DFT results

Formula & Space group & System & Method & Remark & Result & observed \\
\hline
Mo8MnCoPt2Ni4 & I4/mmm & - & r²SCAN & - & enthalpy of formation -0.03 eV atom⁻¹ & - \\
CuTaS3 & Pnma & (001) slab, 11.7 Å film & HSE & - & calculated minimum direct band gap 1.210 eV & CuTaS3 (Pnma): optical gap 1.0 eV (roughly, at an unstated temperature, by diffuse reflectance, on a powder) \\
PbCdTe2 & R3m & isolated sheet, 3 layers & PBE0@PBE & - & ionization potential 5.94 eV & - \\
hcp Os & - & (10-10) slab, 7.1 Å film & GGA-PBEsol & - & density of electronic states g(E) within roughly 0.2 eV on either side of the Fermi level 1.192 states/eV per atom & - \\
YScInN3 & Imm2 & - & GGA-PBE & - & enthalpy of formation -1.06 eV atom⁻¹ & - \\
LaCu4Ni & Cmmm & - & optB86b-vdW & - & V/N 15.2 Å3/atom & - \\
ZrTiO4 & P2/c & (001) slab, 7.7 Å film & HSEsol & - & calculated E_gap 3.99 eV & bulk ZrTiO4 (alloy, Pbcn): band gap 3.65 eV (diffuse reflectance at room temperature) \\
rock-salt ScSb & Fm-3m & (001) surface, 8.8 Å film & GGA-PBE & - & density of electronic states g(E) within roughly 0.2 eV on either side of the Fermi level 0.185 states/eV per atom & - \\
TiNiSi2 & Pmn21 & (100) slab, 7.6 Å film & LDA & - & electron work function 4.47 eV & - \\
Ta2Nb2C3 & R3m & neutral carbon-site vacancy (next to 6 Ta), 28-atom cell, from the pure elements & MACE-MPA-0 (machine-learned potential) & - & defect formation enthalpy ΔHf 1.38 eV & - \\
PtSSe & P21/m & - & PBE+D3(BJ) & doubtful: the average over energy may be far from the value at the Fermi level itself, and can even change the other way & density of electronic states g(E) within roughly 0.4 eV on either side of the Fermi level 0.195 states/eV per atom & - \\
HgZnSeTe & R3m & - & r²SCAN & doubtful: it includes the strain energy of another functional's geometry & enthalpy of formation -0.44 eV atom⁻¹ & - \\
Cd4Zn2S5Se & P1 & neutral sulfur-site vacancy (site 3 of 5), 24-atom cell & HSE06@PBE & - & calculated largest energy gap near the Fermi level 2.139 eV; calculated occupied-unoccupied gap 2.139 eV & - \\
Lu2TaNbO8 & P2 & - & r²SCAN & - & enthalpy of formation -3.51 eV atom⁻¹ & - \\
In2Ga2P3Sb & Amm2 & Si substituting for P (site 1 of 2), 8.33% Si & GGA-PBEsol & - & calculated occupied-unoccupied gap 0.000 eV & - \\
Cs2SnI6 & Fm-3m & (111) surface, 20.0 Å film & GGA-PBE & - & electron affinity 5.42 eV & - \\
B35 FeGe & - & (10-10) slab, 11.5 Å film & GGA-PBE & - & magnetic moment 0.82 μ_B/atom & - \\
Cs4CdPb3Br12 & Im-3m & - & PET-OMat-S (machine-learned potential) & - & Debye temperature from elastic constants 128.3 K & - \\
alpha-quartz SiO2 & - & (0001) slab, 7.3 Å film & PET-OMat-S (machine-learned potential) & - & γ_surf 2.24 J/m2 & SiO2 (quartz, P3121): mean surface energy 0.78 J/m² (powder) \\
TiN & - & (001) slab, 18.9 Å film & LDA & - & electron work function 3.32 eV & TiN (Fm-3m): work function 4.7 eV \\
monoclinic NaOH & P21/m & neutral interstitial hydrogen, 24-atom cell & LDA & doubtful & M_tot per cell 0.000 Bohr magnetons; largest atomic spin magnetic moment 0.000 Bohr magnetons & - \\
GeSiO4 & P21/c & (010) slab, 4.3 Å film & GGA-PBE & doubtful: it includes the strain energy of another functional's geometry & γ_surf 0.80 J/m2 & - \\
Ga2AlN3 & I-4m2 & germanium incorporated on the nitrogen sublattice (next to 4 Ga), 1 in 15 & PBE+D3(BJ) & - & calculated largest energy gap near the Fermi level 1.070 eV; calculated occupied-unoccupied gap 0.000 eV & Ga2AlN3 (alloy, P63mc): band gap 4.09 eV (film, photoluminescence peak) \\
Si3C2Ge & C2221 & (110) surface, 13.7 Å film & LDA & doubtful: it includes the strain energy of another functional's geometry & γ_surf 1.58 J/m2 & - \\